When NiMoO3 (R-3) (-1% biaxial strain in the (0001) plane) is calculated with r2SCAN, the magnetic moment per atom is 0.2 μ_B/atom.

We ran LDA on HfCo3Zn2 (P4/mmm) and found that its magnetic moment per atom is 0.0 μ_B/atom.

As measured, Fe3Se4 (C2/m) at ambient pressure has a saturation moment per atom of 0.1286 μB (powder, experimental value quoted from Lambert-Andron 1969). When Fe3Se4 (Fd-3m) (at 5 GPa) is calculated with PBEsol (remark: doubtful), the magnetic moment per atom is 0.2 μ_B/atom.

We ran r2SCAN on Ru2Co (C2/c) and found that its magnetic moment per atom is 0.5 μ_B/atom.

We ran LDA on VS2 (R-3m) and found that its magnetic moment per atom is 0.0 μ_B/atom.

We ran r2SCAN on Sr2MnSnO6 (I4/m) (+2.4% biaxial strain in the (001) plane) and found that its magnetic moment per atom is 0.3 μ_B/atom.

When Sc3CoPd2Ag3Zn3 (Imm2) is calculated with PBEsol, the magnetic moment per atom is 0.0 μ_B/atom.

In experiments on Mn3Ge (D0_22, I4/mmm), the saturation moment per atom is 0.23 μB (298 K, composition Mn3.4Ge). When Cu3Au-type Mn3Ge is calculated with LDA, the magnetic moment per atom is 1.2 μ_B/atom.